monoclinic BaGa₂Ge₂O₈ (P2₁/c, no. 14) by RPBE (remark: of the electrons alone, at long wavelengths) → refractive index n 1.74, Δn 0.0290
orthorhombic Ba₂InSbSe₅ (Cmc2₁, no. 36) by vdW-DF2 → mean atomic volume 33.6 A^3/atom [experimental value: volume 29.56 Å³/atom (153 K, diffraction)]
Nb₂AlC MAX phase (P6₃/mmc, no. 194) by DFT-PBEsol (remark: without LO-TO splitting) → ω_max(Γ) 656 cm^-1
cubic terbium iron garnet (Ia3̄d, no. 230) by DFT (LDA) → mean atomic volume 11.1 A^3/atom [experimental value: volume 12.02 Å³/atom (diffraction)]
rhombohedral AgAsSe₂ (R3̄m, no. 166) by r²SCAN+D3 → formation energy -0.10 eV per atom [experimental value: AgAsSe2 (phase not stated): formation enthalpy -54.4 kJ/mol (298 K, EMF)]
3R-LaCuO₂ by hybrid DFT (HSE06) → frequency of the highest optical mode at Γ with LO–TO splitting 698 cm^-1
monoclinic molybdenum sesquisulfide (P2₁/m, no. 11) by r²SCAN+D4 → magnetic moment 0.03 Bohr magnetons per atom
full-Heusler Pd₂TiSn by optB88-vdW → lattice parameter a 6.459 angstrom [experimental value: a = 6.335 Å (cubic MnCu2Al-type full Heusler, 300 K, powder XRD)]
CeOs4P12 (Im-3) by BLYP → isotropic modulus of rigidity 110 GPa, polycrystalline elastic modulus E 264 GPa, isotropic transverse contraction ratio 0.195, elastic modulus C11 294 GPa, elastic modulus C12 69.0 GPa, elastic modulus C13 69.0 GPa
orthorhombic chromium(II) chloride (Pnnm, no. 58) by revTPSS → lattice parameter a 6.160 angstrom, unit cell dimension b 6.688 angstrom, c-axis lattice parameter 3.424 angstrom [experimental value: a = 6.624, b = 5.974, c = 3.488 Å (X-ray powder diffraction, on the paper's own axes)]
Na2Ti2Sb2O (I4/mmm) by RPBE → formation energy -1.03 eV per atom
Pd2MnSn (Fm-3m) by AM05 → formation energy -0.39 eV per atom